DFT results

formula  space group  case  theory  remark  result  observed
Ni4Au2Si7  -  (001)-cut slab, thickness of about 8 Å, with substitution of the outermost Ni by Pt  PBEsol  -  computed energy band gap 0.00 eV  -
TiNbWN3  P-6  neutral Nb vacancy, 36-atom cell, from the pure elements  SevenNet-0 (machine-learned potential)  -  E_form 1.40 eV  -
Ni2Pt2AlSi7  Fmm2, orthorhombic  -  PBEsol+DMFT  -  maximum long-time d-shell magnetic moment in the paramagnetic phase 0.000 Bohr magnetons; largest instantaneous d-electron local moment 0.975 Bohr magnetons; quasiparticle mass enhancement 1.028  -
ordered Ga0.6Al0.4As0.8Sb0.2  Cm, monoclinic  -  LDA  -  computed Eg (direct) 0.527 eV  -
Ca2VO4(010) surface  Pbam, orthorhombic  9.2 Å thick film  r2SCAN  -  computed energy band gap 1.25 eV  -
SrCuFe2F8  Cmmm, orthorhombic  -  PET-OMat-S (machine-learned potential)  doubtful: it relaxed to a cell whose proportions differ from the given one's by over 8%  volume per atom 14.3 A^3/atom  -
CdHg2Te3(100) surface  I-4m2, tetragonal  4.6 Å thick film  r2SCAN  -  specific surface energy 0.15 J m⁻²  -
IrRhAl6  C2/m, monoclinic  -  PBEsol  -  DOS within ~0.4 eV of EF 0.226 states/eV per atom; ΔH_mix relative to IrAl3 (P63/mmc) and RhAl3 (P63/mmc) 2.429 meV/atom  -
MoNi7  P-6m2, hexagonal  -  HSE06  -  DOS within ~0.4 eV of EF 0.680 states/eV per atom  -
ordered In0.75Al0.25Sb0.25P0.5As0.25  Ima2, orthorhombic  -  PBEsol  -  volume per atom 26.9 A^3/atom  -
Mn3CuIn4  I4/mmm, tetragonal  -  BEEF-vdW  not the ground state  computed energy band gap 0.00 eV  -
ordered Mg0.5Zn0.5O  I-42d, tetragonal  biaxially strained by +0.75% in the (001) plane  vdW-DF  -  computed largest energy gap near the Fermi level 2.370 eV; computed gap between the highest occupied and lowest unoccupied levels 2.370 eV  Mg0.5Zn0.5O (alloy, P63mc): band gap 4.5 eV (film)
Ir4Rh  I4/m, tetragonal  -  PET-OMAD-S (machine-learned potential)  -  heat of formation -0.01 eV atom⁻¹  -
YIr3(100) surface  C2/m, monoclinic  12.9 Å thick film  r2SCAN  -  specific surface energy 2.11 J m⁻²  -
Ag5Ga4  I4/mmm  (100) surface, 9.9 Å film  PBEsol  -  workfunction 4.23 eV  -
W3CrCN3  P3m1, trigonal  -  HSE06  -  DOS within ~0.4 eV of EF 0.422 states/eV per atom  -
stibnite Sb2S3  Pnma  Mo substituting for Sb (5-fold site), 1 in 16  r2SCAN+rVV10  -  M_tot per cell 3 Bohr magnetons  -
ordered LiCl0.75Br0.25  Pm-3m, cubic  -  SCAN  -  computed largest energy gap near the Fermi level 6.899 eV; computed gap between the highest occupied and lowest unoccupied levels 6.899 eV  -
cinnabar CdTe  P3121  P substituting for Cd, 1 in 12  HSE06  doubtful: it includes the strain energy of another functional's geometry  substitution energy 3.10 eV  -
Ba2OHI  -  (100) film, about 12 Å thick (on the ordered crystal's own axes), with Pb for the outermost Ba  r2SCAN  -  ionization energy 4.85 eV  -
BaAgCrTe3  P21/m  -  MACE-MPA-0 (machine-learned potential)  -  lowest ω_opt(Γ) (< 0 if imaginary) 30.83 cm-1  -
BeHgS2  Pna21  (100) surface, 16.0 Å film  r2SCAN+SOC  -  ionization energy 6.25 eV  -
TlHgInCl6  P312, trigonal  neutral Li in an interstitial position (Li_i), simulation box of 27 atoms  HSE06  doubtful  M_tot per cell 1 Bohr magnetons; maximum site-projected spin moment 0.145 Bohr magnetons  -
WTiO4  P2_12_12, orthorhombic  -  PBEsol  -  volume per atom 10.7 A^3/atom  -